First-principles data

DFT-PBEsol run on Hf3N2 (space group R-3m), on the lattice of Ti3N2 finished: e-ph resistivity at room temperature (I ∥ ab) = 34.42 micro-ohm cm, phonon-limited resistivity along the c axis at room temperature = 15.81 micro-ohm cm, EPC constant λ = 0.412, electronic mean free path at room temperature = 7.701 nm
DFT (LDA) run on Sn4Si3C (space group P3m1), +2.25% biaxial strain in the (0001) plane finished: near-Fermi-level density of states (DOS, window half-width ≈ 0.2 eV) = 0.141 states/eV per atom, strain energy E_s = 11.62 meV atom⁻¹, average in-plane normal stress (+ tensile, − compressive) = 3.467 GPa
HISS run on Y4PSbBi2 (space group P2/m, No. 10) finished: atomic volume = 28.6 A^3/atom
GW (G0W0 from HSE06) run on MgB2GeN4 (space group I-42m, No. 121), -1.2% [100] uniaxial strain finished: calculated lowest direct band-gap energy E_dir = 4.891 eV
HISS run on MgScSi2 (space group P4/mmm, No. 123) finished: near-Fermi-level density of states (DOS, window half-width ≈ 0.2 eV) = 0.386 states/eV per atom, average electron speed at the Fermi level = 7.348 10⁵ m/s, isotropic shear modulus μ (Hill approximation) = 39.51 GPa, Hill-averaged Young's modulus = 102.9 GPa, elastic tensor component C11 = 109.9 GPa, elastic tensor component C12 = 73.21 GPa
DFT (r2SCAN) run on CsInBr3 (space group Imm2, No. 44) finished: direction-averaged optical dielectric constant = 2.821, long-wavelength refractive index n_∞ averaged over polarisation directions = 1.680
DFT-PBEsol run on LaPtSn2Si (space group I4mm, No. 107) finished: near-Fermi-level density of states (DOS, window half-width ≈ 0.2 eV) = 0.305 states/eV per atom
optB86b-vdW run on PdPt7Ge2 (space group Cm) finished: atomic volume = 16.3 A^3/atom
DFT-PBEsol run on vacancy-ordered double perovskite cesium zirconium bromide finished: atomic volume = 34.9 A^3/atom
hybrid DFT (HSE06) run on Be3CdTe4 (space group P-43m, No. 215), using the Be3ZnTe4 cell parameters finished: calculated lowest direct band-gap energy E_dir = 2.529 eV
DFT-PBEsol run on MgAl2Se4 (space group P-42m, No. 111) finished: elastic tensor component C44 = 22.17 GPa, ν_VRH = 0.298
DFT (LDA) run on SrBeSbH (space group P3m1, No. 156) finished: hole conductivity effective mass (directional harmonic mean) = 1.390 m_e
DFT-PBEsol run on InGa6P7 (space group Imm2, No. 44), +2.4% (001) biaxial strain, out-of-plane dimension fixed (remark: without LO-TO splitting) finished: highest Γ-point phonon frequency = 359 1/cm
r2SCAN+SOC run on Zr6WPt (space group I4/mmm, No. 139), -2.4% [110] uniaxial strain, lateral dimensions fixed finished: near-Fermi-level density of states (DOS, window half-width ≈ 0.2 eV) = 0.987 states/eV per atom, strain energy E_s = 7.840 meV atom⁻¹, uniaxial tensile stress (negative in compression) = -5.211 GPa
DFT (LDA) run on Ag2In3Al3 (space group R32, No. 155) finished: atomic volume = 19.2 A^3/atom
r2SCAN+D4 run on cadmium selenide (CdSe) (space group P42/mnm, No. 136) finished: maximum zone-centre vibrational frequency of the computational cell = 195.1 1/cm
HSE03 run on Hf2AlC (space group R3m, No. 160) finished: atomic volume = 16.6 A^3/atom
r2SCAN+D3(BJ) run on SiSe2 (space group Pa-3) finished: E_f = -0.01 eV atom⁻¹ [experimental value: SiSe2 (Ibam): formation enthalpy = -180 kJ/mol (298 K, thermochemical tables)]
DFT-PBEsol run on SrRu2O6 (space group P-31m, No. 162), (10-10)-plane biaxial strain: +0.8% finished: minimum optical phonon frequency ω_min at the Γ point (imaginary modes negative) = 105.3 1/cm
HISS run on barium azide (BaN6) (space group Fddd, No. 70) finished: atomic volume = 17.3 A^3/atom
hybrid DFT (HSE06) run on ZrMoN (space group P4/nmm, No. 129), +0.5% [110] uniaxial strain finished: near-Fermi-level density of states (DOS, window half-width ≈ 0.2 eV) = 0.331 states/eV per atom
DFT (r2SCAN) run on Au2InGaSe2Te2 (space group C2, No. 5) finished: atomic volume = 29.0 A^3/atom
revTPSS run on AcScTeO6 (space group P312, No. 149), +1% [0001] uniaxial strain finished: calculated band gap = 3.14 eV
DFT-PBEsol run on MgLuNS (space group P4/mmm, No. 123), using the MgScNS cell parameters finished: minimum optical phonon frequency ω_min at the Γ point (imaginary modes negative) = -204.8 1/cm
r2SCAN+D3(BJ) run on NBrCl (space group P-1, No. 2), (100)-plane biaxial strain: +0.8% (remark: without LO-TO splitting) finished: highest Γ-point phonon frequency = 2405 1/cm
DFT-PBEsol run on Ga2AlP3 (space group I-4m2, No. 119), (001)-plane biaxial strain: +1% finished: atomic volume = 20.4 A^3/atom
r2SCAN+D3(BJ) run on In2Ga2S3Se (space group R3m, No. 160), (0001)-plane biaxial strain: -1% (remark: without LO-TO splitting) finished: highest Γ-point phonon frequency = 331 1/cm
DFT (r2SCAN) run on CsOsF6 (space group R-3), +3% uniaxial strain along [1-100], other dimensions held finished: net magnetization = 0.38 μB per atom
DFT (r2SCAN) run on Fe5Si (space group C2/m, No. 12) finished: near-Fermi-level density of states (DOS, window half-width ≈ 0.4 eV) = 0.591 states/eV per atom, spin polarisation near the Fermi level = -37.74 %, highest spin magnetic moment among all atomic sites = 2.729 μB
DFT-PBEsol run on Ba3HfZr2O9 (space group P-3m1, No. 164) finished: direction-averaged optical dielectric constant = 4.878, long-wavelength refractive index n_∞ averaged over polarisation directions = 2.209, birefringence (n_e − n_o) = 0.000
DFT (r2SCAN) run on NaAuSnSe2 (space group P2/c, No. 13) finished: average Sn-site bond length (6 nearest neighbors) = 3.163 angstrom
DFT-PBEsol run on AgCuSn (space group P-6m2) (remark: without LO-TO splitting) finished: highest Γ-point phonon frequency = 186 1/cm